According to DSH, SrMg₅P₄ (P3̄m1, #164) has a theoretical largest Eg near the Fermi energy of 2.079 eV and a theoretical E_gap (HOMO-LUMO) of 2.079 eV. At the HSE06 hybrid DFT level, MgSnO₂ (Pmm2, #25) shows a theoretical largest Eg near the Fermi energy of 1.811 eV and a theoretical E_gap (HOMO-LUMO) of 1.811 eV. At the HSE06+D3(BJ) level, substitutional Bi on the Se site (next to 1 Se) in AsSe₂ (C2/m, #12) (1 out of 24) shows a theoretical largest Eg near the Fermi energy of 0.690 eV and a theoretical E_gap (HOMO-LUMO) of 0.000 eV. At the HSE06 hybrid DFT level, In₃Al₂NP₄ (Cm, #8) shows a theoretical largest Eg near the Fermi energy of 0.827 eV and a theoretical E_gap (HOMO-LUMO) of 0.827 eV. At the DD-r2SCANH level, a neutral Ta vacancy in LaTaN₂O (Pmc2₁, #26) (supercell of 40 atoms) (remark: doubtful: the run may have ended in a false, metastable or unconverged electronic or spin state) shows a theoretical largest Eg near the Fermi energy of 0.540 eV, a theoretical E_gap (HOMO-LUMO) of 0.540 eV, a net spin magnetic moment per cell of 1 μ_B and a maximum local spin moment of 0.779 μ_B. Experimentally, undoped LaTaN2O (monoclinic perovskite, C2/m) has a band gap of 1.95 eV (powder, UV-vis diffuse reflectance). According to r2SCAN meta-GGA, Ba₂H₃Br (P3̄m1, #164) has a theoretical largest Eg near the Fermi energy of 2.652 eV and a theoretical E_gap (HOMO-LUMO) of 2.652 eV. According to HSE06+D3(BJ), substitutional Rh on the Sn site in CdI2-type tin(IV) selenide (1 out of 9) has a theoretical largest Eg near the Fermi energy of 1.014 eV and a theoretical E_gap (HOMO-LUMO) of 0.000 eV. In the lab, undoped SnSe2 (P-3m1) shows a band gap of 1.02 eV. At the DFT (PBEsol) level, substitutional La on the Lu site in C-type lutetium pyrosilicate (1 out of 6) shows a theoretical largest Eg near the Fermi energy of 4.684 eV and a theoretical E_gap (HOMO-LUMO) of 4.684 eV. Experimentally, undoped Lu2Si2O7 (C2/m) has an optical gap of 7.15 eV (10 K, exciton peak in synchrotron VUV luminescence excitation).